Co2RuFeSc8 (P422) (1/1 SL) was studied in PET-OMat-S (machine-learned potential), where its volume equals 19 Å³/atom. NiTi2ZrSi4 (Pm) was studied in SevenNet-0 (machine-learned potential), where its volume equals 16 Å³/atom. MoTaS3Se (Pmc2_1) was studied in r2SCAN+rVV10, where its volume equals 20 Å³/atom. Within hybrid DFT (HSE06), Al4Au3SrBaAs (Pmm2) (1/1 SL) is found to have a volume of 22 Å³/atom. Within MACE-MPA-0 (machine-learned potential), GaCo3Sc4 (P4/mmm) is found to have a volume of 16 Å³/atom. Within MACE-MPA-0 (machine-learned potential), AgCuCe2O2S2 (P-4m2) (1/1 SL) is found to have a volume of 17 Å³/atom. GaAgPd2 (P4/mmm) was studied in r2SCAN+D3(BJ)-ATM, where its volume equals 15 Å³/atom. Within PET-OMat-S (machine-learned potential), PrLaS2Cl2 (P4mm) (1/1 SL) is found to have a volume of 24 Å³/atom. Within SevenNet-l3i5 (machine-learned potential), AuAg (Pmma) (1/1 SL) is found to have a volume of 18 Å³/atom. Within DFT (r2SCAN), Ir2Ti2Lu (I4/mmm) is found to have a volume of 19 Å³/atom. Within hybrid DFT (HSE06), Ga3AgAsPSe2 (Pmm2) (1/1 SL) is found to have a volume of 23 Å³/atom. Within DFT (r2SCAN), NiCoCr4B4 (Pmmn) (2/2 SL) is found to have a volume of 9 Å³/atom. CdAg2AuSc4 (R-3m) was studied in DFT (r2SCAN), where its volume equals 20 Å³/atom. Cd2RbCsSb2 (P4mm) was studied in DFT (r2SCAN), where its volume equals 36 Å³/atom. ordered Fe3Al0.5Ga0.5 (Pmmm) (3/3 SL) was studied in DFT-PBEsol, where its volume equals 11 Å³/atom. Within DFT-PBEsol, orthorhombic perovskite rubidium niobate is found to have a volume of 13 Å³/atom. Experiment gives RbNbO3 (Amm2) a volume of 13.63 Å³/atom (300 K, diffraction).